Calculated properties

crystal & symmetry & case & functional & remark & result & measured \\
\hline
Al (aluminum) & No. 225 & - & r²SCAN & - & mean atomic volume 15.8 Å^3/atom & volume 16.41 Å³/atom (diffraction) \\
heterostructure of two (110)-oriented body-centered cubic molybdenum leads separated by 2 atomic planes of (001)-oriented TiN in the rock-salt structure & - & layers given from bottom to top, coincidence supercell of 7:5:7 surface cells, strain ≤ 2.6%, close-packed directions rotated by 9° then 9° from one crystal to the next & PBEsol + Landauer transport & the same calculation in r2SCAN missed its lab check on sharp joins of pure metals; an idealized interface & area-specific resistance 1.44 fΩ m²; 1 − T̄ (T̄ = mean electron transmission probability) 64.3 %; Landauer conductance per unit cross-sectional area 0.4459 ×10¹⁵ S/m² & - \\
Si(100)-(2×1) slab fully Cl-capped at the dimers, one Cl per dimer atom & - & etch step Cl2(g) → Cl (held as an anion, near the surface but with no covalent bond to it) + Cl (on a further Si and a further Si), with the surface's Si-Si parted (the first reaction of Cl2 near the Si-Si back bond of (*Si)SiCl3; once the site has reacted with 2 Cl2), surface area of 1.18 nm² per cell & r2SCAN+rVV10 & includes the strain of a crowded layer & Cl···Cl separation in the transition state, a bond that is broken 2.16 Å; minimum possible magnitude of the TS imaginary frequency 127 cm-1 & - \\
SiH$_{2}$Cl$_{2}$/amorphous InGaZnO$_{4}$ adsorption system with a bare substrate & - & intact molecule, surface coverage 0.86 nm^-2 & r2SCAN+rVV10 & one small patch, and a learned potential made the glass; at best metastable, as a reacted form is lower in r2SCAN+rVV10 & minimum Cl-Zn distance between adsorbate Cl and surface Zn 2.53 Å; maximum change in Si–Cl bond length upon adsorption 0.058 Å; maximum change in Si–H bond length upon adsorption -0.012 Å & - \\
CH$_{3}$CH_ads → CH$_{2}$CH_ads + H_ads on silicon-terminated Mo$_{3}$Si(110) & - & - & optB88-vdW//rev-vdW-DF2 & the same calculation in rev-vdW-DF2 missed its lab check & E$_{a}$ from the adsorbed reactant 0.60 eV & - \\
pristine ruthenium (0001) substrate & - & Cl atom (in Cl3Mo; bonded to Mo, and to Ru of the surface; Cl-Mo 2.48 Å, Cl-surface Ru 2.52 Å) of the adsorbed product of the step MoCl4* → MoCl3* + Cl* (earlier: MoCl5 dissociates at its bond to Cl), adsorbate coverage of 0.99 per nm² & r2SCAN on r2SCAN+rVV10 geometries & the product may have lower forms & Bader charge on Cl in the ground state -0.55 e; Bader charge on core-ionised Cl, counting the hole's positive charge -0.03 e; core-hole-induced increase in the adsorbate's Bader electron count (overestimates CT) 0.71 & - \\
N$_2$H$_4$* → 2 NH$_2$* on Br-precovered Mo(110) (6.2 Br/nm²) & - & surface cell area 1.12 nm² & harmonic transition-state theory on RPBE//rev-vdW-DF2 & - & log10 of the rate constant of the forward reaction in s⁻¹ at 200 °C 7.9; log10 of the rate constant of the forward reaction in s⁻¹ at 300 °C 8.9; log10 of the rate constant of the forward reaction in s⁻¹ at 400 °C 9.6; log10 of the reverse rate constant in s⁻¹ at 300 °C, per site at unit coverages -13.4 & - \\
ZnCl$_{2}$ adsorbed on hydroxylated α-cristobalite SiO$_{2}$(101) with 4.9 single Si–OH groups per nm² & - & intact molecule, surface coverage 0.61 nm^-2 & RPBE-D3//r2SCAN+rVV10 & the same calculation in r2SCAN+rVV10 missed its lab check & adsorption energy E$_{ads}$ (negative = exothermic) -1.00 eV & - \\